| crystal | space group | system | functional | remark | result | experiment |
|---|---|---|---|---|---|---|
| Sc2AuAl | P4/mmm, #123 | - | PBEsol | - | lowest optical phonon at the zone centre (negative if imaginary) 98.35 cm⁻¹ | - |
| LaIr2In2 | I4/mmm | - | HISS+SOC | - | density of states within about 0.2 eV of the Fermi level 0.422 states/eV per atom | - |
| PbO | Imm2, #44 | (001) biaxial strain, ε = +1.6% | MACE-MPA-0 (machine-learned potential) | - | energy relative to the unstrained cell 2.007 meV/atom; mean in-plane stress, positive in tension 0.857 GPa | - |
| Ga3AlN2P2 | Cmm2, #35 | - | optB88-vdW | - | formation energy -0.50 eV per atom | - |
| Ti3Zn2Si | P4/mmm, #123 | - | SevenNet-0 (machine-learned potential) | - | formation energy -0.47 eV per atom | - |
| GeBi2Se4 | R3m, #160 | - | PET-OMAD-S (machine-learned potential) | doubtful: it includes the strain energy of another functional's geometry | formation energy -0.31 eV per atom | - |
| In6P2AsSb3 | P3m1, #156 | - | rSCAN | doubtful: it includes the strain energy of another functional's geometry | formation energy -0.25 eV per atom | - |
| Al2In2NP3 | Cm, #8 | - | r2SCAN+SOC | - | energy of mixing from In4NP3 and Al4NP3 in the Cm structure 51.86 meV/atom | - |
| SrSnSSe | Pmm2, #25 | - | r2SCAN | - | volume 28.5 Å³ per atom | - |
| HfPd | P4/nmm | - | r2SCAN | without LO-TO splitting | highest zone-center phonon frequency 156 cm⁻¹ | - |
| LuLaC2 | R-3m | - | r2SCAN | - | density 8.065 g/cm³; mean distance to the nearest neighbour 2.542 Å; lattice constant a 3.670 Å; mean distance from the C site to its 3 nearest neighbours 2.488 Å | - |
| GaTaO4 | Cmmm | +1% uniaxial strain along [010] | vdW-DF2 | - | energy relative to the unstrained cell 0.584 meV/atom; uniaxial stress, positive in tension 1.792 GPa | - |
| Ta2AuGa | Cmm2 | - | TM | - | density of states within about 0.2 eV of the Fermi level 0.495 states/eV per atom; mean Fermi velocity 4.208 10⁵ m/s | - |
| Bi4As2Se3 | P-3m1, #164 | - | r2SCAN+D4 | - | volume 28.2 Å³ per atom | - |
| La2Zn2AlGa | Cm, #8 | - | PBEsol | - | formation energy -0.48 eV per atom | - |
| CsHF | C2/m, #12 | uniaxial strain ε = +1.5% along [100] | r2SCAN | - | static dielectric constant 5.8 | - |
| Ti3Cu4 | I4/mmm | +2% biaxial strain in the (001) plane | MS-B86bl | - | net magnetic moment 0.06 μB per atom | - |
| Ti2SiN | R-3m, #166 | - | MS-PBEl | - | formation energy -1.05 eV per atom | - |
| CaHfF6 | Fm-3m | - | HSE06 | - | calculated smallest direct gap 9.497 eV | - |
| Ag4TiS4 | I-42m, #121 | - | r2SCAN | - | mean electron effective mass 1.22 electron masses | - |
| chalcopyrite ZnGeP2 | I-42d | -0.5% biaxial strain in the (001) plane | r2SCAN | - | volume 19.8 Å³ per atom | unstrained ZnGeP2 (I-42d): volume 20.05 Å³/atom (diffraction) |
| Fe5Ga | C2/m | +0.8% uniaxial strain along [010] | PBEsol+DMFT | - | calculated band gap 0.00 eV | - |
| In2SnS | I-42d, #122 | uniaxial strain ε = +2.25% along [110] | PET-OMat-S (machine-learned potential) | - | volume 32.6 Å³ per atom | - |
| In3Al3Sb2As4 | P3m1, #156 | - | PBEsol | - | lowest optical phonon at the zone centre (negative if imaginary) 28.64 cm⁻¹ | - |
| Au3In | Pm-3m, #221 | - | PET-MAD-S 1.6 (machine-learned potential) | - | lowest optical phonon at the zone centre (negative if imaginary) 42.00 cm⁻¹ | - |
| TiRh4Pt | F-43m | - | SCAN+rVV10 | - | volume 14.7 Å³ per atom | - |
| ScAu4 | I4/m, #87 | - | HSE06 | - | density of states within about 0.2 eV of the Fermi level 0.231 states/eV per atom | - |
| CrCuSe4 | P2/m, #10 | with the lattice vectors of CrAuSe4 | HSE06 | - | net magnetic moment 0.00 μB per atom | - |
| AuAg2In | Pmmm | - | PBEsol | - | density of states within about 0.2 eV of the Fermi level 0.281 states/eV per atom; mean Fermi velocity 12.36 10⁵ m/s; shear modulus (Hill average) 25.68 GPa; Young's modulus (Hill average) 71.73 GPa; elastic constant C11 137.3 GPa; elastic constant C12 120.5 GPa | - |
| Ge3S3SeTe2 | P31m, #157 | - | r2SCAN+D3(BJ) | - | volume 23.2 Å³ per atom | - |
| TaNi6Cu | P-6m2, #187 | - | SCAN+rVV10 | - | formation energy -0.10 eV per atom | - |
| SrHg2In2 | I4/mmm | - | rev-vdW-DF2 | without LO-TO splitting | highest zone-center phonon frequency 122 cm⁻¹ | - |